When Al₆RhRu₅ in #123 is calculated with r²SCAN, the phonon-limited in-plane resistivity ρ_ab at room temperature is 8.009 μΩ-cm, the phonon contribution to the c-axis resistivity at room temperature is 12.57 μΩ-cm, the EPC constant λ is 0.359 and the 300 K electron mean free path is 9.164 nm.
We ran PBEsol on Au₃Pd in #139 and found that its phonon-limited in-plane resistivity ρ_ab at room temperature is 2.118 μΩ-cm, its phonon contribution to the c-axis resistivity at room temperature is 1.948 μΩ-cm, its EPC constant λ is 0.106 and its 300 K electron mean free path is 49.96 nm.
When HfTi2ZrN4 in P3m1 (on the lattice of HfTi2MoN4) is calculated with r²SCAN, the phonon-limited in-plane resistivity ρ_ab at room temperature is 37.62 μΩ-cm, the phonon contribution to the c-axis resistivity at room temperature is 12.87 μΩ-cm, the EPC constant λ is 0.467 and the 300 K electron mean free path is 6.049 nm.
When Zr₄Lu in #87 (in the ScZr₄ lattice) is calculated with r²SCAN, the phonon-limited in-plane resistivity ρ_ab at room temperature is 65.57 μΩ-cm, the phonon contribution to the c-axis resistivity at room temperature is 67.08 μΩ-cm, the EPC constant λ is 1.313 and the 300 K electron mean free path is 1.532 nm.
When GaZnAgSr in #160 (in the SrPdZnGa lattice) is calculated with PBEsol, the phonon-limited in-plane resistivity ρ_ab at room temperature is 20.03 μΩ-cm, the phonon contribution to the c-axis resistivity at room temperature is 78.50 μΩ-cm, the EPC constant λ is 0.593 and the 300 K electron mean free path is 5.632 nm.
We ran r²SCAN on TiTaNb4N6 in P-6m2 and found that its phonon-limited in-plane resistivity ρ_ab at room temperature is 33.27 μΩ-cm, its phonon contribution to the c-axis resistivity at room temperature is 34.90 μΩ-cm, its EPC constant λ is 0.282 and its 300 K electron mean free path is 9.859 nm.
When Mg₃Y in #194 (in the YAl₃ lattice) is calculated with PBEsol, the phonon-limited in-plane resistivity ρ_ab at room temperature is 47.73 μΩ-cm, the phonon contribution to the c-axis resistivity at room temperature is 30.44 μΩ-cm, the EPC constant λ is 0.354 and the 300 K electron mean free path is 4.593 nm.
We ran r²SCAN on GaCuPdCa in #160 and found that its phonon-limited in-plane resistivity ρ_ab at room temperature is 9.743 μΩ-cm, its phonon contribution to the c-axis resistivity at room temperature is 40.75 μΩ-cm, its EPC constant λ is 0.522 and its 300 K electron mean free path is 8.053 nm.
We ran r²SCAN on ZrHf₃C₄ in #123 and found that its phonon-limited in-plane resistivity ρ_ab at room temperature is 15.77 μΩ-cm, its phonon contribution to the c-axis resistivity at room temperature is 14.77 μΩ-cm, its EPC constant λ is 0.192 and its 300 K electron mean free path is 22.29 nm.
We ran r²SCAN on Al₂NiPt in #123 and found that its phonon-limited in-plane resistivity ρ_ab at room temperature is 11.40 μΩ-cm, its phonon contribution to the c-axis resistivity at room temperature is 13.83 μΩ-cm, its EPC constant λ is 0.661 and its 300 K electron mean free path is 11.73 nm.
When AuPtAl₂Ba in #107 is calculated with r²SCAN, the phonon-limited in-plane resistivity ρ_ab at room temperature is 22.44 μΩ-cm, the phonon contribution to the c-axis resistivity at room temperature is 84.12 μΩ-cm, the EPC constant λ is 0.684 and the 300 K electron mean free path is 4.585 nm.
When AgMg₂BaSi in #107 is calculated with r²SCAN, the phonon-limited in-plane resistivity ρ_ab at room temperature is 23.88 μΩ-cm, the phonon contribution to the c-axis resistivity at room temperature is 20.92 μΩ-cm, the EPC constant λ is 0.294 and the 300 K electron mean free path is 8.888 nm.
When LuLaPS in #160 is calculated with r²SCAN, the phonon-limited in-plane resistivity ρ_ab at room temperature is 16.92 μΩ-cm, the phonon contribution to the c-axis resistivity at room temperature is 16.59 μΩ-cm, the EPC constant λ is 0.281 and the 300 K electron mean free path is 10.55 nm.
When Ga₂AgNb in #123 is calculated with PBEsol, the phonon-limited in-plane resistivity ρ_ab at room temperature is 10.89 μΩ-cm, the phonon contribution to the c-axis resistivity at room temperature is 9.292 μΩ-cm, the EPC constant λ is 0.217 and the 300 K electron mean free path is 17.83 nm.
We ran PBEsol on Zn₂SrGe₂ in #164 and found that its phonon-limited in-plane resistivity ρ_ab at room temperature is 29.17 μΩ-cm, its phonon contribution to the c-axis resistivity at room temperature is 60.72 μΩ-cm, its EPC constant λ is 0.714 and its 300 K electron mean free path is 4.382 nm. Measurements on Zn2SrGe2 (I4/mmm) find a resistivity of 53.6 μΩ cm (single crystal, in the basal plane, 295 K, four-probe).
We ran r²SCAN on Ga₂Pd₂Lu in #139 (in the LuPd₂Si₂ lattice) and found that its phonon-limited in-plane resistivity ρ_ab at room temperature is 25.23 μΩ-cm, its phonon contribution to the c-axis resistivity at room temperature is 18.81 μΩ-cm, its EPC constant λ is 0.572 and its 300 K electron mean free path is 5.673 nm.
We ran PBEsol on Ta₂Ti in #139 (in the TiV₂ lattice) (remark: doubtful) and found that its phonon-limited in-plane resistivity ρ_ab at room temperature is 27.72 μΩ-cm, its phonon contribution to the c-axis resistivity at room temperature is 39.63 μΩ-cm, its EPC constant λ is 2.057 and its 300 K electron mean free path is 1.405 nm.
When Ni₂ScSi₂ in #139 is calculated with r²SCAN, the phonon-limited in-plane resistivity ρ_ab at room temperature is 20.96 μΩ-cm, the phonon contribution to the c-axis resistivity at room temperature is 10.99 μΩ-cm, the EPC constant λ is 0.355 and the 300 K electron mean free path is 6.466 nm.
We ran r²SCAN on SrPdCuGe2 in I-4m2 and found that its phonon-limited in-plane resistivity ρ_ab at room temperature is 27.94 μΩ-cm, its phonon contribution to the c-axis resistivity at room temperature is 17.42 μΩ-cm, its EPC constant λ is 0.644 and its 300 K electron mean free path is 5.755 nm.
When Ni₆TaHf in #187 is calculated with r²SCAN, the phonon-limited in-plane resistivity ρ_ab at room temperature is 32.27 μΩ-cm, the phonon contribution to the c-axis resistivity at room temperature is 15.83 μΩ-cm, the EPC constant λ is 0.189 and the 300 K electron mean free path is 11.65 nm.
When SrAlSi in I41md (on the lattice of SrGaSi) is calculated with r²SCAN, the phonon-limited in-plane resistivity ρ_ab at room temperature is 66.69 μΩ-cm, the phonon contribution to the c-axis resistivity at room temperature is 78.12 μΩ-cm, the EPC constant λ is 0.845 and the 300 K electron mean free path is 3.003 nm.
We ran PBEsol on TaZr in #129 (in the ZrMo lattice) and found that its phonon-limited in-plane resistivity ρ_ab at room temperature is 24.91 μΩ-cm, its phonon contribution to the c-axis resistivity at room temperature is 42.00 μΩ-cm, its EPC constant λ is 1.106 and its 300 K electron mean free path is 2.246 nm.
When AuPtLaMg in #160 is calculated with r²SCAN, the phonon-limited in-plane resistivity ρ_ab at room temperature is 13.68 μΩ-cm, the phonon contribution to the c-axis resistivity at room temperature is 29.17 μΩ-cm, the EPC constant λ is 0.274 and the 300 K electron mean free path is 10.76 nm.
When W2MoAl in P42/mmc is calculated with r²SCAN, the phonon-limited in-plane resistivity ρ_ab at room temperature is 23.12 μΩ-cm, the phonon contribution to the c-axis resistivity at room temperature is 17.64 μΩ-cm, the EPC constant λ is 0.380 and the 300 K electron mean free path is 6.715 nm.